Calculated properties

Al2PAs (P3m1), -1.5% uniaxial strain along [0001] by SevenNet-0+D3(BJ) (machine-learned potential) -> volume per atom 21.4 Å^3/atom
Bi₆La₃SbAs₂ (C2/m, #12), +0.5% isotropic strain within the (010) plane by PBEsol -> frequency of the lowest Γ-point optical mode (negative values denote imaginary frequencies) 25.55 cm^-1
BaMgPd2In2 (P-3m1) by LDA -> density of states within about 0.2 eV of the Fermi energy 0.552 states/eV per atom
Al₅ScN₆ (P4̄m2, #115), +0.8% isotropic strain within the (110) plane by PBEsol (remark: without LO-TO splitting) -> highest optical phonon frequency at Γ 825 cm^-1
β-tungsten monoboride (Cmcm, #63), uniaxially strained by +1.2% along [010] by HISS -> calculated VBM–CBM gap 0.00 eV; vs observed: unstrained WB (Cmcm): band gap 0 eV (a metal, no gap)
Bi₃AlIn₄Sb₂ (C2, #5) by SevenNet-0 (machine-learned potential) -> Hill shear modulus 10.22 GPa, modulus of elasticity (Hill average) 27.75 GPa, highest Γ-point phonon frequency of the simulation cell 267.8 cm^-1, ΔH_mix relative to In₄AlSb₅ (I4̄) and In₄AlBi₅ (I4̄) 3.557 meV per atom, Voigt-Reuss-Hill Poisson ratio ν_VRH 0.358, longitudinal sound velocity vl (polycrystalline) 2.772 km s⁻¹
AgNa₂Cl₃ (Immm, #71), +2% isotropic strain within the (001) plane by r2SCAN+rVV10 -> energy relative to the unstrained structure 2.875 meV per atom, average in-plane stress (σxx + σyy)/2 (tensile > 0) 1.068 GPa
P (Amm2), +2% biaxial strain in the (001) plane by r2SCAN+D4 -> volume per atom 21.9 Å^3/atom; vs observed: unstrained P (Cmce): volume 19.03 Å³/atom (293 K, diffraction)